Calculations on a neutral Sb-on-Te antisite (next to 3 Ga) in Ge2SbGaTe5 (P3m1) (36-atom cell, from the pure elements) with PET-OMat-S (machine-learned potential) (remark: doubtful: it includes the strain energy of another functional's geometry) yield a defect formation energy of 0.6 eV.
With PBE, we obtain for the (112̄0) CuPt-ordered Ga₂PAs surface (4.0 Å film) a VBM depth below vacuum of 5.4 eV.
With PBEsol, we obtain for Pd on the Ag site (site 2 of 3) in Ag₅Au (P3̄m1) (1 in 20) (remark: doubtful) a density of states N(E) averaged over approximately E_F ± 0.4 eV of 0.261 states/eV per atom.
Calculations on CsKF2 (P4/mmm) with PBEsol yield a theoretical largest spacing between adjacent energy levels near the Fermi level of 5.054 eV and a theoretical energy gap between occupied and unoccupied states of 5.054 eV.
Calculations on a freestanding sheet of PbO (Pmn2₁) (4 layers) with rev-vdW-DF2 yield a cleavage energy E_cl of 0.3 J/m².
Calculations on Au₃Rb₃Sb₂ (R3̄m) with PBEsol yield an a of 6.394 Å and a lattice parameter c of 21.87 Å. In experiments on it, a = 6.443, c = 21.69 Å (cell listed by Materials Cloud).
With HSE06@PBE, we obtain for AlInO₃ (C2/m) a theoretical band gap E_g of 4.3 eV.
Calculations on a neutral Si monovacancy (next to 4 Si) in Si₃C (P4̄m2) (32-atom cell) with r2SCAN yield a density of states N(E) averaged over approximately E_F ± 0.4 eV of 0.070 states/eV per atom.
With SevenNet-l3i5 (machine-learned potential), we obtain for Ga on the Sn site (next to 1 C) in Sn₂CGe (Cm) (1 in 18) a ΔE_sub of -0.5 eV.
With PBEsol, we obtain for the (001) SnAuCu surface (I4/mmm) (6.4 Å film) a surface formation energy of 0.8 J/m².
With LDA, we obtain for zinc-blende AlP (F4̄3m) a volume of 20 A^3/atom.
With r²SCAN0, we obtain for SnSi5C6 (P3m1) a theoretical largest spacing between adjacent energy levels near the Fermi level of 2.708 eV and a theoretical energy gap between occupied and unoccupied states of 2.708 eV.
Calculations on the (0001) In₂O₃ surface (P3₁21) (7.4 Å film) with PBE yield a VBM depth below vacuum of 6.8 eV. Measurements on In2O3 (Ia-3) find an ionisation energy of 8.15 eV.
Calculations on the (010) Mo₃W surface (Cmmm) (4.5 Å film) with PBE yield a theoretical band gap E_g of 0.0 eV.
With r2SCAN, we obtain for the (100) Ga₂InP₂Sb surface (I4̄m2) (8.2 Å film) (remark: doubtful: it includes the strain energy of another functional's geometry) a surface formation energy of 0.6 J/m².
With PBE, we obtain for AlScN₂ (P4/mmm) a Γ-point frequency of the computational cell's topmost phonon branch of 618.5 1/cm and a mixing enthalpy with respect to Fm3̄m ScN and Fm3̄m AlN of 172.7 meV/atom.
Calculations on the (010) surface of CaHfSi2 (Amm2) (8.0 Å film) with LDA yield a theoretical band gap E_g of 0.0 eV.
With MACE-MPA-0+D3(BJ) (machine-learned potential), we obtain for YOI (P4/nmm) an elastic stiffness constant C44 of 6.35 GPa and a Poisson's ratio (Voigt–Reuss–Hill average) of 0.243.
With vdW-DF, we obtain for the (100) WTaN₂ surface (Imm2) (4.4 Å film) an electron work function of 3.9 eV.
Calculations on Sn₂GeSiO₈ (I4̄) with PBEsol yield an a of 4.757 Å, a lattice parameter c of 10.70 Å, a mass density of 6.395 g/cc, a nearest-neighbor distance averaged over all atoms of 1.787 Å and a mean nearest-neighbour (NN) distance of tin for a coordination number of 4 of 2.095 Å.
Calculations on InNaS₂ (R3̄m) with PBEsol (remark: doubtful) yield an electron band mass of 0.40 m₀.
With PBE, we obtain for the (001) Al₄Co₃ surface (C2/m) (13.5 Å film) an electron work function of 4.0 eV.
With r2SCAN, we obtain for a neutral Ba monovacancy in tetragonal TiBaO₃ (30-atom cell) a maximum local spin moment of 0.203 Bohr magnetons.
With SevenNet-0 (machine-learned potential), we obtain for Sn₂Pb₆Se₃Te₅ (Amm2) a formation enthalpy of -0.5 eV/atom.
With PBE, we obtain for Ni₃Fe₂Mn (Pmmm) a theoretical band gap E_g of 0.0 eV.
Calculations on AlBAsSb (R3m) with PBE yield a density of states N(E) averaged over approximately E_F ± 0.2 eV of 0.194 states/eV per atom and an average v_F of 3.904 10⁵ m/s.
Calculations on PbSnCs₄Cl₁₂ (P4/mmm) with PBE+D3 yield an electron band mass of 0.69 m₀.
With PBE, we obtain for AlW₂N (P6₃/mmc) a density of states N(E) averaged over approximately E_F ± 0.2 eV of 0.511 states/eV per atom.
Calculations on the (110) rock-salt ZrN surface (Fm3̄m) (4.9 Å film) with PBEsol (remark: doubtful: it includes the strain energy of another functional's geometry) yield a surface formation energy of 3.0 J/m².
Calculations on the (110) CuNiCo surface (I4mm) (5.2 Å film) with PBEsol yield an electron work function of 4.9 eV.
With SevenNet-0 (machine-learned potential), we obtain for antifluorite SnMg₂ a volume of 26 A^3/atom. Experimentally, it has a volume of 25.80 Å³/atom (diffraction).
With PBEsol, we obtain for Hg₁₀CdZnTe₁₂ (P1) a mean nearest-neighbour (NN) distance of zinc for a coordination number of 4 of 2.690 Å.